DFT-r2SCAN predicts that La3Rh2NiSn3 [P-62m] has a cell parameter a of 7.550 Å, a lattice constant c of 4.128 Å, a crystal density of 8.454 g/cc, a nearest-neighbor distance averaged over all atoms of 2.894 Å and a separation of the closest pair of atoms of 2.747 Å.

DFT-r2SCAN gives C(N) in Sr6AuN [C2/m] (site fraction 1/4) a cell parameter a of 7.352 Å, a b-axis length of 12.73 Å, a lattice constant c of 7.199 Å, a ⟨d⟩ from the doped site to its 6 NNs of 2.721 Å and a ΔV_atom/V_atom of 1.188 %.

DFT-r2SCAN gives Mo12PtGe3 [Pmmm] a cell parameter a of 4.945 Å, a b-axis length of 4.953 Å and a lattice constant c of 9.898 Å.

DFT-PBEsol predicts that a (110) film of MgGeO3 (about 8 Å thick) has a cell parameter a of 4.892 Å, a b-axis length of 6.945 Å, a nearest-neighbor distance averaged over all atoms of 1.853 Å and a separation of the outermost nuclei along the surface normal of 7.428 Å.

DFT-r2SCAN predicts that Sc6Al2CO [Fm-3m] has a cell parameter a of 8.869 Å.

DFT-r2SCAN predicts that Zn(Ir) (8-fold site) in Ir2PtNiAl4 [P4mm] (site fraction 1/8) has a cell parameter a of 2.931 Å, a lattice constant c of 12.44 Å, a ⟨d⟩ from the doped site to its 8 NNs of 2.658 Å and a ΔV_atom/V_atom of 0.723 %.

DFT-HSE06 gives Sb(S) (site 1 of 2) in SrCa5S6 [C2/m] (site fraction 1/18) a cell parameter a of 7.145 Å, a b-axis length of 12.33 Å, a lattice constant c of 7.069 Å, a ⟨d⟩ from the doped site to its 6 NNs of 3.053 Å and a ΔV_atom/V_atom of 2.431 %.

DFT-PBEsol predicts that a (001)-oriented film of VRh (thickness t ≈ 13 Å (ordered-cell indices)) has a cell parameter a of 2.739 Å, a b-axis length of 4.480 Å, a nearest-neighbor distance averaged over all atoms of 2.532 Å and a separation of the outermost nuclei along the surface normal of 10.72 Å.

DFT-r2SCAN gives Cu substituting for Cd (site 3 of 4) in Cd7ZnO8 [P4/mmm] (1 in 14) a cell parameter a of 4.666 Å, a lattice constant c of 9.248 Å, a ⟨d⟩ from the doped site to its 6 NNs of 2.193 Å and a ΔV_atom/V_atom of -1.796 %.

DFT-r2SCAN gives S(F) in MgVF6 [R-3] (site fraction 1/24) a cell parameter a of 5.165 Å, a lattice constant c of 13.45 Å, a ⟨d⟩ from the doped site to its 2 NNs of 2.285 Å and a ΔV_atom/V_atom of 3.456 %.

DFT-r2SCAN predicts that S(P) in BaPdP [P2_13] (site fraction 1/16) has a cell parameter a of 6.604 Å, a ⟨d⟩ from the doped site to its 3 NNs of 2.489 Å and a ΔV_atom/V_atom of 0.164 %.

DFT-r2SCAN predicts that Sr3CaFe4O12 [P4/mmm] has a cell parameter a of 5.385 Å and a lattice constant c of 7.614 Å.

DFT-HSE06 gives Ra2Sn [Fm-3m] a cell parameter a of 8.659 Å, a crystal density of 5.839 g/cc, a nearest-neighbor distance averaged over all atoms of 3.749 Å and a separation of the closest pair of atoms of 3.749 Å.

DFT-r2SCAN predicts that γ-Ge3N4 [Fd-3m] has a cell parameter a of 8.215 Å. Measurements on it find a = 8.213 Å (powder, X-ray diffraction).

DFT-r2SCAN predicts that Nb(V) in Sc2VNi9 [P4/mmm] (site fraction 1/4) has a cell parameter a of 3.624 Å, a lattice constant c of 10.91 Å, a ⟨d⟩ from the doped site to its 12 NNs of 2.541 Å and a ΔV_atom/V_atom of 0.884 %.

DFT-PBEsol gives Ir3Co4 [Imm2] (remark: not the ground state) a cell parameter a of 2.615 Å, a b-axis length of 3.589 Å, a lattice constant c of 17.96 Å, a crystal density of 16.01 g/cc, a nearest-neighbor distance averaged over all atoms of 2.482 Å and a mean nearest-neighbour (NN) distance of iridium for a coordination number of 12 of 2.596 Å.

DFT-PBEsol gives Ga5AlAs3Sb3 [Pm] a cell parameter a of 7.246 Å, a b-axis length of 4.174 Å and a lattice constant c of 10.21 Å.

r²SCAN+D3(BJ) gives TiHf2TaSe8 [C2/m] a cell parameter a of 13.87 Å, a b-axis length of 3.625 Å, a lattice constant c of 12.59 Å, a crystal density of 7.178 g/cc, a nearest-neighbor distance averaged over all atoms of 2.592 Å and a β angle of the conventional unit cell of 117.2 °.

DFT-r2SCAN gives Y6Rh5Ga [Immm] a cell parameter a of 4.855 Å, a b-axis length of 6.903 Å, a lattice constant c of 14.63 Å, a crystal density of 7.571 g/cc, a nearest-neighbor distance averaged over all atoms of 2.960 Å and a separation of the closest pair of atoms of 2.946 Å.

DFT-r2SCAN gives Tl(Zn) (site 2 of 2) in monoclinic ZnAs2 (x_Tl = 6.25%) a cell parameter a of 9.306 Å, a b-axis length of 7.712 Å, a lattice constant c of 8.111 Å, a ⟨d⟩ from the doped site to its 4 NNs of 2.714 Å and a ΔV_atom/V_atom of 1.764 %.

DFT-HSE06 predicts that Rb3RhF6 [P-1] has a cell parameter a of 6.274 Å, a b-axis length of 6.394 Å and a lattice constant c of 6.434 Å.

DFT-r2SCAN gives IrGe4 [C2/c] a cell parameter a of 5.675 Å, a b-axis length of 10.64 Å and a lattice constant c of 5.728 Å.

DFT-r2SCAN gives PtCu4 [I4/mmm] a cell parameter a of 2.788 Å, a lattice constant c of 15.76 Å, a crystal density of 12.18 g/cc, a nearest-neighbor distance averaged over all atoms of 2.496 Å and a separation of the closest pair of atoms of 2.464 Å.

DFT-PBEsol predicts that Mg2NdSi2 [P4/mmm] has a cell parameter a of 4.202 Å, a lattice constant c of 5.789 Å, a crystal density of 4.045 g/cc, a nearest-neighbor distance averaged over all atoms of 2.643 Å and a mean nearest-neighbour (NN) distance of neodymium for a coordination number of 16 of 3.380 Å.

DFT-r2SCAN gives I substituting for Te (site 2 of 2) in La8Bi3Te4Se [R-3m] (1 in 8) a cell parameter a of 9.219 Å, a lattice constant c of 22.55 Å, a ⟨d⟩ from the doped site to its 6 NNs of 3.325 Å and a ΔV_atom/V_atom of 0.118 %.

DFT-r2SCAN predicts that La6Cu3Zn11InGa9 [P2] has a cell parameter a of 6.092 Å, a b-axis length of 10.54 Å and a lattice constant c of 9.595 Å.

DFT-r2SCAN predicts that Al(Ge) (site 9 of 9) in Sn7Ge9 [P1] (site fraction 1/18) has a cell parameter a of 4.252 Å, a b-axis length of 7.452 Å, a lattice constant c of 14.83 Å, a ⟨d⟩ from the doped site to its 4 NNs of 2.620 Å and a ΔV_atom/V_atom of 0.067 %.

DFT-r2SCAN predicts that Ba2PdZn3Ga4 [P-4m2] has a cell parameter a of 4.533 Å and a lattice constant c of 10.64 Å.

DFT-PBEsol predicts that Mn3Co [Pm-3m] (remark: doubtful) has a cell parameter a of 3.440 Å.

DFT-r2SCAN predicts that CsRbCd2Sb2 [P-3m1] has a cell parameter a of 4.861 Å and a lattice constant c of 11.48 Å.

DFT-r2SCAN predicts that Sc3ZrO [Cm] has a cell parameter a of 10.32 Å, a b-axis length of 6.464 Å and a lattice constant c of 5.750 Å.

DFT-r2SCAN gives SrPdZnGe2 [I-4m2] a cell parameter a of 4.315 Å and a lattice constant c of 10.61 Å.